| Crystal | Space group | Case | Functional | Remark | Result | observed |
|---|---|---|---|---|---|---|
| cubic LiZnSb | - | - | PET-MAD-S 1.6 (machine-learned potential) | - | shear modulus (Hill average) 30.36 GPa; Young's modulus (Hill average) 73.88 GPa; elastic constant C11 73.70 GPa; elastic constant C12 28.34 GPa; elastic constant C44 36.90 GPa; Poisson's ratio (Hill average) 0.217 | - |
| lonsdaleite (C) | - | - | GFN1-xTB (tight binding) | - | shear modulus (Hill average) 513.4 GPa; Young's modulus (Hill average) 1164 GPa; elastic constant C11 1258 GPa; elastic constant C12 215.2 GPa; elastic constant C13 94.82 GPa; elastic constant C33 1437 GPa | C (diamond, Fd-3m): shear modulus 532.6 GPa (single crystal, GHz-ultrasonic interferometry), Young's modulus 1000 GPa (298 K) |
| Au2 O3 | #43 | (010)-oriented surface, film thickness 9.6 Å | HSE06@PBE | - | calculated smallest direct gap 1.359 eV | - |
| Ag2 Ni1 Sn1 | #129 | Cd replacing Ag (CdAg) (13-fold site), 25% Cd-doped | r2SCAN+rVV10 | - | density of states within about 0.4 eV of the Fermi level 0.381 states/eV per atom | - |
| ordered Ge0.5Si0.5O2 | #31 | (100)-oriented surface, film thickness 8.3 Å | r2SCAN | - | ionization energy 7.15 eV | - |
| Hf5WMo2N8 | Pm | - | r2SCAN | - | density of states within about 0.4 eV of the Fermi level 0.276 states/eV per atom; energy of mixing from W3MoN4 and Hf3MoN4 in the Pmn21 structure -81.94 meV/atom | - |
| O6 Pb2 Ti1 Zr1 | #38 | (010)-oriented surface, film thickness 16.1 Å | LDA | - | electron affinity 3.39 eV | - |
| ordered AlP0.5As0.5 | #115 | neutral P-site vacancy (VP), 64 atoms/cell | PBEsol | - | calculated widest gap near the Fermi level 1.095 eV; calculated gap between filled and empty levels 0.000 eV | - |
| Ge1 N4 Si2 | #11 | (010)-oriented surface, film thickness 7.4 Å | PBEsol | - | calculated band gap 0.99 eV | - |
| InAlSb2 | R3m | (11-20) surface, 6.8 Å film | PBE | - | electron affinity 4.58 eV | - |
| ordered GaSe0.25S0.75 | #8 | two-dimensional crystal, 2-layer stack | PBEsol+D3(BJ) | - | hole mass (harmonic mean over directions) 3.951 m_e | - |
| thortveitite-type Mg2As2O7 | - | - | PBE | - | calculated smallest direct gap 3.051 eV | - |
| layered perovskite K2MnF4 | - | (001)-oriented surface, film thickness 6.6 Å | MACE-MPA-0+D3(BJ) (machine-learned potential) | - | surface energy 0.26 J/m2 | - |
| 2H-WTe2 | P63/mmc | sheet, 3 layers | rVV10 | - | electron affinity 3.84 eV | - |
| Pt1 S1 Te1 | #156 | Bi replacing Te (BiTe), site fraction 1/9 | PET-MAD-S 1.6 (machine-learned potential) | doubtful: it relaxed to a cell whose proportions differ from the given one's by over 8% | substitution energy -0.13 eV | - |
| BiBa3N | P63/mmc | - | LDA | doubtful: it includes the strain energy of another functional's geometry | energy of formation -0.99 eV/atom | - |
| Bi4 Br3 I1 O4 | #6 | - | LDA | doubtful: it includes the strain energy of another functional's geometry | energy of formation -1.15 eV/atom | - |
| corundum-type Rh2O3 | - | (0001)-oriented surface, film thickness 7.0 Å | RPBE | - | ionization energy 4.76 eV | - |
| ordered Mg0.75Zn0.25O | #166 | (11-20)-oriented surface, film thickness 6.0 Å | LDA | doubtful: it includes the strain energy of another functional's geometry | surface energy 2.30 J/m2 | - |
| scheelite-type AgO4I | - | (001)-oriented surface, film thickness 11.7 Å | PBEsol | doubtful | work function 7.11 eV | - |
| ordered Sn0.25Si0.25Ge0.5 | #122 | - | LDA | - | volume 23.6 Å³/atom | - |
| ordered Sc0.5Al0.5N | #156 | (11-20)-oriented surface, film thickness 6.7 Å | PBEsol | - | electron affinity 2.18 eV | - |
| ordered W0.5Mo0.5Se2 | #59 | - | rev-vdW-DF2 | - | lattice constant a 3.303 Å; lattice constant b 13.08 Å; lattice constant c 5.721 Å; density 8.005 g/cm³; mean distance to the nearest neighbour 2.539 Å; mean spacing of the layers 6.540 Å | - |
| Bi2Sb4Te5Se | P3m1 | - | SevenNet-l3i5 (machine-learned potential) | doubtful: it includes the strain energy of another functional's geometry | energy of mixing from Bi6Te5Se and Sb6Te5Se in the P3m1 structure 2.130 meV/atom | - |
| N1 Nb1 | #109 | Ta replacing Nb (TaNb), site fraction 1/18 | PBE0@PBE | - | calculated widest gap near the Fermi level 1.521 eV; calculated gap between filled and empty levels 1.521 eV | undoped N1 Nb1 (Fm-3m): band gap 0 eV (a metal, no gap) |
| Al1 As1 | - | slab cut parallel to the (110) plane, thickness ≈ 10 Å, Sb substituted for the outermost As | BLYP+D3(BJ) | - | ionization energy 4.33 eV | - |
| Zn2GaAl3O8 | P1 | neutral Al-on-Zn antisite (site 2 of 2), 28-atom cell | PBE | - | calculated widest gap near the Fermi level 2.662 eV; calculated gap between filled and empty levels 0.000 eV | - |
| ordered Sn0.2Si0.8C | #160 | - | PBEsol | - | energy of formation 0.04 eV/atom | - |
| SnGe | P63mc | (10-10) surface, 3.7 Å film, hydrogen-capped | r2SCAN | - | calculated band gap 1.57 eV | - |
| C1 Hf4 N3 | #221 | - | r2SCAN | - | volume 11.7 Å³/atom | - |
| Ga6 S2 Se3 Te1 | #8 | two-dimensional crystal, 2-layer stack | LDA | doubtful | ionization energy 5.78 eV | - |
| pyrite-type PdSe2 | - | (111)-oriented surface, film thickness 11.0 Å | PBE | - | calculated band gap 0.00 eV | bulk PdSe2 (layered pentagonal, Pbca): band gap 0.49 eV (300 K, photoconductor spectral response) |